Computed values

With r2SCANh, we obtain for Ca1 Li1 Mg1 N3 Si1 [C2/m] a calculated widest gap near the Fermi level of 4.204 eV and a calculated gap between filled and empty levels of 4.204 eV. Measurements on Ca1 Li1 Mg1 N3 Si1 (C2/m) find a band gap of 4.6 eV (powder, doped, UV/vis reflectance edge). With HISS, we obtain for Al substituting for vanadium in niobium vanadium oxide (NbVO5) [Pnma] (sublattice concentration 1/4) (remark: doubtful: the moment doesn't fit the electron count, so bands are partly filled on this k-mesh) a calculated widest gap near the Fermi level of 2.255 eV, a calculated gap between filled and empty levels of 0.000 eV, a net spin moment of the cell of 1 μB and a largest spin moment on one atom of 0.545 μB. Calculations on Mg substituting for Zr (8-fold site) in Ge1 O8 Zr3 [I-42m] (sublattice concentration 1/6) with HSE06 yield a calculated widest gap near the Fermi level of 4.783 eV, a calculated gap between filled and empty levels of 0.000 eV, a net spin moment of the cell of 2 μB and a largest spin moment on one atom of 0.297 μB. Calculations on Pb substituting for Sn (site 1 of 2) in Ge1 Si11 Sn2 [Cm] (sublattice concentration 1/6) with revM11 (remark: doubtful: the k-points may have missed a band edge, or a crossing of bands) yield a calculated widest gap near the Fermi level of 4.666 eV and a calculated gap between filled and empty levels of 4.666 eV. With HISS+SOC, we obtain for Ru substituting for Hf in hafnium sulfide (HfS3) [P21/m] (sublattice concentration 1/8) a calculated widest gap near the Fermi level of 2.564 eV and a calculated gap between filled and empty levels of 2.564 eV. Experimentally, undoped HfS3 (ZrSe3 type, P21/m) has an optical gap of 2.8 eV (optical absorption). With r²SCAN, we obtain for H substituting for O in α-cristobalite SiO2 (sublattice concentration 1/32) a calculated widest gap near the Fermi level of 3.169 eV and a calculated gap between filled and empty levels of 2.401 eV. Experiment gives undoped SiO2 (amorphous) a band gap of 9.1 eV. With r2SCAN+rVV10, we obtain for In3GaAl3P7 [Cm] a calculated widest gap near the Fermi level of 1.404 eV and a calculated gap between filled and empty levels of 1.404 eV. Calculations on a two-dimensional structure of P1 S2 Se1 Zn1 with HSE06 yield a calculated widest gap near the Fermi level of 3.019 eV and a calculated gap between filled and empty levels of 3.019 eV. With r²SCAN, we obtain for S substituting for P (next to 2 Ga and 2 In) in indium gallium aluminum phosphide (In2GaAlP4) [Amm2] (sublattice concentration 1/24) a calculated widest gap near the Fermi level of 1.355 eV and a calculated gap between filled and empty levels of 0.000 eV. Measurements on undoped Al0.25Ga0.25In0.5P (alloy, F-43m) find a band gap of 2.25 eV (disordered alloy, at direct-indirect crossover composition). With r²SCAN, we obtain for indium gallium aluminum phosphide (In2Ga2Al3P7) [P1] a calculated widest gap near the Fermi level of 1.800 eV and a calculated gap between filled and empty levels of 1.800 eV. Calculations on a neutral vacancy on the Ca sublattice in Ca1 I1 Te1 Tl1 [R3m] (calculated in a cell of 28 atoms) with HSE06 (remark: doubtful: the moment doesn't fit the electron count, so bands are partly filled on this k-mesh) yield a calculated widest gap near the Fermi level of 2.349 eV, a calculated gap between filled and empty levels of 0.000 eV, a net spin moment of the cell of 1.75 μB and a largest spin moment on one atom of 0.284 μB. Calculations on Mn substituting for Ru in sodium strontium ruthenium oxide (NaSr3RuO6) [R-3c] (sublattice concentration 1/4) with r2SCAN50 (remark: not the ground state; doubtful: the moment doesn't fit the electron count, so bands are partly filled on this k-mesh) yield a calculated widest gap near the Fermi level of 4.900 eV, a calculated gap between filled and empty levels of 0.000 eV, a net spin moment of the cell of 11.75 μB and a largest spin moment on one atom of 3.237 μB.